Computed values

crystal  space group  case  method  remark  volume [Å³/atom]  expt.
WC-type RuB  -  (11-20) in-plane biaxial strain of +2.4%  LAK  -  10.7  -
Cs2PdH2  I4/mmm  -  HSE06  -  27.8  -
ZrRhAg2  I4/mmm  -  LDA  -  16.1  -
Co4Si  I4/m  -0.5% uniaxial strain along [001]  PBEsol  -  10.3  -
trigonal InNbHfC  P-3m1  -  optB88-vdW  -  16.8  -
rhombohedral BiSb$_7$  R3m  -  r2SCAN  -  32.5  -
Ba2ZrSnO6  P4/mmm  -  MACE-MPA-0 (machine-learned potential)  -  15.0  -
rhombohedral BiAg$_3$K$_3$P  R3m  -  vdW-DF3-opt2  -  28.6  -
L12 Pt$_3$Fe  -  (001) in-plane biaxial strain of -0.8%  MEAM (force field)  not the ground state  14.1  unstrained Pt3Fe (Pm-3m): volume 14.42 Å³/atom (diffraction)
monoclinic ordered TaPTe$_{0.5}$Se$_{0.5}$  C2  -  r2SCAN  -  18.8  -
tetragonal PtBaTe  I4$_1$md  -  HSE06  -  29.0  -
cubic VInO$_4$  F-43m  -  r2SCAN  -  26.3  VInO4 (Cmcm): volume 13.53 Å³/atom (diffraction)
VMoNbS6  Cm  -2% biaxial strain in the (001) plane  LDA  -  16.2  -
rhombohedral ordered In$_{0.8}$Ga$_{0.2}$P$_{0.6}$As$_{0.4}$  R3m  -  N12  -  25.1  -
rhombohedral GaCdSbSe  R3m  (0001) in-plane biaxial strain of -3%  PBEsol  -  27.1  -
tetragonal NiTi$_2$B$_2$  P4/mbm  -  rMS-RPBEl  -  10.5  -